DFT results

crystal  symmetry  system  functional  result  experiment
BaSr3Ce2O6  C2  -  HSE06  total magnetic moment per atom 0.17 μB per atom  -
Cu2SnGeO6  Pmm2  -1.5% biaxial strain in the (001) plane  r2SCAN+D3(BJ)  maximum distance from Sn to its first-shell neighbors 1.983 angstrom; εzz (z normal to the (001) plane) 1.137 %  -
double perovskite barium ferromolybdate  Fm-3m  -2.4% biaxial strain in the (110) plane, other dimensions held  r2SCAN  DOS within ~0.2 eV of EF 0.166 states/eV per atom; spin polarization P close to the Fermi level -100 %; highest spin magnetic moment among all atomic sites 3.884 Bohr magnetons; average in-plane stress (σxx + σyy)/2 (tensile > 0) -10.38 GPa  Ba2FeMoO6 (Fm-3m): ordered moment = 4.1 μB (for Fe, give or take 0.1, at 10 K, by neutron diffraction, on a powder)
potassium trichloride (KCl₃)  R-3m  -  evGW@r2SCAN  computed band gap 7.07 eV  -
Yb₂PdAuSb₂  P-4m2  -  r2SCAN  volume 24.5 Å³/atom  -
Fe₂WCSn  P4/mmm  -  PET-OMat-S (machine-learned potential)  C44 58.85 GPa; VRH Poisson's ratio 0.287; polycrystalline longitudinal sound velocity 4.997 km/s; aggregate shear-wave velocity VS 2.729 km/s; θD from elastic constants 384.3 K  -
HfTa₂NbC₃  R3m  -  PBEsol+DMFT  largest persistent d-electron local moment in the paramagnet 0.093 Bohr magnetons; largest instantaneous d-electron local moment 1.678 Bohr magnetons; mass enhancement m*/m 1.022  -
Nb₃C₄  Immm  -  r2SCAN  density ρ 7.418 g/cm3; average nearest-neighbor distance ⟨dNN⟩ 1.999 angstrom; a 2.953 angstrom; lattice constant b 3.799 angstrom; unit-cell edge length c 13.04 angstrom; average C-site bond length (first coordination sphere) 2.053 angstrom  -